First-principles data

When SiSSe (C2/m, No. 12) is calculated with PET-OMat-S+D3(BJ) (machine-learned potential) (remark: without LO-TO splitting), the highest-frequency Γ mode without LO–TO splitting is 564 1/cm.

We ran r2SCAN meta-GGA on TiS2 (C2/m, No. 12) and found that its density is 3.193 g/cm3, its nearest-neighbor distance averaged over all atoms is 2.380 Å, its unit cell dimension a is 18.01 Å, its lattice constant b is 3.428 Å, its cell parameter along the c axis is 5.660 Å and its interaxial angle β in the conventional cell is 90.80 °. In experiments on TiS2 (CdI2 type, P-3m1), the density is 3.242 g/cm³ (single crystal, measured density).

We ran WC on Ca2MgH6 (P-3m1, No. 164) and found that its directionally averaged hole effective mass (harmonic mean) is 0.363 m0.

When ordered GaAs0.25P0.25Sb0.5 (I-4, No. 82) (+1% uniaxial strain along [100]) is calculated with PET-OMAD-S (machine-learned potential), the minimum optical phonon frequency ω_min at the Γ point (imaginary modes negative) is 66.72 1/cm.

When ZrSn6 (Fm-3m) is calculated with AM05, the volume is 26.1 A^3/atom.

When MgGa2SiSb4 (I-42m) is calculated with r2SCAN meta-GGA (remark: doubtful), the average ε∞ is 13.60, the Tr(κL)/3 at 300 K is 18.75 W m-1 K-1, the κph(300 K) perpendicular to the c axis is 18.34 W m-1 K-1, the mean κ_lat of the monoisotopic crystal at T = 300 K is 19.02 W m-1 K-1 and the directionally averaged long-wavelength refractive index is 3.687.

We ran DFT (PBEsol) on A15 Mo3Si (Pm-3n, No. 223) (on the lattice of Mo3Al) and found that its nearest-neighbor distance averaged over all atoms is 2.534 Å and its average of the 12 shortest interatomic distances from the Si site is 2.752 Å.

We ran SevenNet-0 (machine-learned potential) on AgAuSn (F-43m, No. 216) and found that its incompressibility is 67 GPa.

When Li2ZnThTe4 (P2/m, No. 10) is calculated with DFT (PBEsol) (remark: without LO-TO splitting), the highest-frequency Γ mode without LO–TO splitting is 288 1/cm.

We ran r²SCANh on Zn4Mg2Se4TeS (Cm, No. 8) and found that its computed VBM–CBM gap is 1.94 eV.

When ordered In0.5Ga1.5PBi (P-4m2, No. 115) is calculated with PET-OMAD-S (machine-learned potential), the minimum optical phonon frequency ω_min at the Γ point (imaginary modes negative) is 18.60 1/cm.

We ran HSE06 hybrid DFT on BaMnAs (P4/nmm) (remark: doubtful: it relaxed to a cell whose proportions differ from the given one's by over 8%) and found that its average DOS within approximately ±0.2 eV of the Fermi level is 0.200 states/eV per atom, its spin polarisation in the vicinity of the Fermi level is -63.74 %, its VRH shear modulus G is 15.81 GPa, its Hill Young's modulus EH is 39.17 GPa, its C11 is 83.60 GPa and its C12 is 14.18 GPa.

We ran r2SCAN meta-GGA on Ra2AuInO4 (P4/mmm) (+1.5% biaxial strain in the (110) plane, other dimensions held) (remark: without LO-TO splitting) and found that its highest-frequency Γ mode without LO–TO splitting is 599 1/cm.

When SrAg2GaGe (Imm2, No. 44) is calculated with PET-MAD-S 1.6 (machine-learned potential), the VRH shear modulus G is 27.17 GPa, the Hill Young's modulus EH is 70.96 GPa, the isotropic Poisson ratio (VRH) is 0.306, the speed of sound (longitudinal, polycrystalline) is 3.775 km/s, the polycrystalline transverse sound velocity is 1.997 km/s and the Debye temperature from elastic wave velocities is 238.2 K.

We ran r2SCAN meta-GGA on zincblende ZnSe and found that its unit cell dimension a is 5.665 Å, its density is 5.272 g/cm3, its nearest-neighbor distance averaged over all atoms is 2.453 Å and its Se–neighbour distance averaged over the 4 closest atoms is 2.453 Å. Experiment gives ZnSe (F-43m) a = 5.66 Å (cF8) and a density of 5.28 g/cm³ (sphalerite).

When SrLaAgIn (F-43m, No. 216) is calculated with r2SCAN meta-GGA (remark: doubtful), the directionally averaged resistivity–mean free path product is 16.44 10⁻¹⁶ Ω m².

We ran r2SCAN meta-GGA on CsHF (C2/m, No. 12) (+1.5% uniaxial strain along [100], other dimensions held) and found that its minimum optical phonon frequency ω_min at the Γ point (imaginary modes negative) is 33.92 1/cm, its average ε∞ is 2.044 and its directionally averaged long-wavelength refractive index is 1.430.

We ran BEEF-vdW on HfTe (P4/nmm) and found that its volume is 26.0 A^3/atom.

When ordered K0.5Rb0.5Te0.5Se0.5 (P3m1, No. 156) is calculated with DFT (PBEsol), the minimum optical phonon frequency ω_min at the Γ point (imaginary modes negative) is 37.46 1/cm.

We ran r2SCAN meta-GGA on CuGePTe (R3m) and found that its ΔHf is -0.03 eV atom⁻¹.

We ran r2SCAN meta-GGA on GaP (P4_2/mnm, No. 136) (remark: without LO-TO splitting) and found that its highest-frequency Γ mode without LO–TO splitting is 400 1/cm. Experiment gives GaP (F-43m) a highest zone-centre phonon of 366 cm⁻¹ (300 K, infrared reflectivity).

When YTaN2O (Pmc2_1, No. 26) is calculated with DFT (PBEsol) (remark: without LO-TO splitting), the highest-frequency Γ mode without LO–TO splitting is 917 1/cm.

We ran PBEsol+D3(BJ) on MgZn2F6 (P-31m) (at 12 GPa) and found that its volume is 10.0 A^3/atom.

We ran r²SCAN+D4 on ordered Zn0.5Cd0.5O (P4/mmm, No. 123) (+3.6% uniaxial strain along [001]) and found that its volume is 11.7 A^3/atom.

When Lu3HfPd4 (Cm, No. 8) (+1.6% uniaxial strain along [001], other dimensions held) is calculated with PET-OMat-S (machine-learned potential), the minimum optical phonon frequency ω_min at the Γ point (imaginary modes negative) is 49.17 1/cm.

When MgV2Te4 (C2/m) is calculated with r2SCAN meta-GGA, the minimum optical phonon frequency ω_min at the Γ point (imaginary modes negative) is 80.64 1/cm.

We ran SCC-DFTB (tight binding) on hexagonal diamond Si (P6_3/mmc, No. 194) (-0.75% biaxial strain in the (0001) plane) and found that its computed VBM–CBM gap is 1.32 eV. Experiment gives unstrained Si (4-layer polytype, P63/mmc) a band gap of 1.2 eV (optical transmission).

When Co2Pd3Pt3 (Fmmm) is calculated with optB86b-vdW+SOC, the magnetic moment per atom is 0.72 μB/atom.

We ran r2SCAN meta-GGA on NbFe2In (Fm-3m, No. 225) and found that its computed VBM–CBM gap is 0.26 eV.

When PtSn (Pnma, No. 62) is calculated with revTPSS, the average DOS within approximately ±0.4 eV of the Fermi level is 0.272 states/eV per atom.

We ran HISS on YNbO4 (P2/c, No. 13) (-2.4% uniaxial strain along [100]) (remark: without LO-TO splitting) and found that its highest-frequency Γ mode without LO–TO splitting is 860 1/cm. When unstrained YNbO4 (M fergusonite (monoclinic), C2/c) is measured, the highest zone-centre phonon is 832 cm⁻¹ (Raman-active modes only, Raman spectroscopy).

We ran r²SCAN+D3(BJ)-ATM on Ba4N2HI (R-3m, No. 166) (remark: without LO-TO splitting) and found that its highest-frequency Γ mode without LO–TO splitting is 731 1/cm.